C22F14 [C2/m], at p = 4 GPa by PET-OMAD-S+D3(BJ) (machine-learned potential) -> mean atomic volume 10.4 Å3/atom; vs observed: C22F14 (C2/m) at ambient pressure: volume 12.50 Å³/atom (diffraction)
Sr3C [Cmme], at p = 0.5 GPa by DFT-r2SCAN -> longest Sr bond length in the first coordination shell 4.479 Å, relative change in volume ΔV/V_0 -3.753 %
TiNi5 [Cmmm], -1.5% biaxial strain in the (001) plane by MEAM (force field) -> mean atomic volume 11.5 Å3/atom
Ga6O [R-3m] by DFT-PBEsol -> mean atomic volume 20.4 Å3/atom
LaBi2O4I [P4/mmm] by DFT-PBEsol -> bulk modulus 67 GPa
Rh4Ni2In2BC [I4/mmm] by PET-OMat-S (machine-learned potential) -> ΔE_f -0.24 eV atom⁻¹
RbTiBr3 [P63/mmc] by OFR2 -> calculated E_gap 0.00 eV
C12H24MnN6O2S4 [P21/c] by r²SCAN+D3(BJ) -> largest local magnetic moment (spin contribution) 4.344 μ_B
C12H24N2S2 [P-1] by evGW@r²SCAN -> calculated E_g^dir 5.441 eV
CuAgSn6 [R-3] by SG4 -> ΔE_f -0.02 eV atom⁻¹
C10H8N2S2 [P21/c] by HSE06+D3 -> calculated E_gap 3.78 eV
FePd2Au [R-3m] by PET-OMat-S (machine-learned potential) -> G_Hill 44.38 GPa, Hill-averaged Young's modulus 121.2 GPa, single-crystal elastic constant C11 213.5 GPa, single-crystal elastic constant C12 121.8 GPa, single-crystal elastic constant C13 106.8 GPa, single-crystal elastic constant C33 246.8 GPa
Ni4Au2CuAgPb8 [C2/m], at p = 1 GPa by DFT-HSE06 -> density of states N(E) averaged over approximately E_F ± 0.4 eV 0.431 states/eV per atom
Pt3Ni5Ge3Si5 [Cm], at p = 6 GPa by r²SCAN+rVV10 -> density of states N(E) averaged over approximately E_F ± 0.4 eV 0.288 states/eV per atom
Al4CO4 [Cmc21], +1% biaxial strain parallel to (001) by DFT-HSE06 -> longest C bond length in the first coordination shell 1.963 Å, strain perpendicular to the (001) plane -0.847 %
Mo2Ge [P-31m] by DFT-r2SCAN (remark: doubtful) -> c-axis length 5.720 Å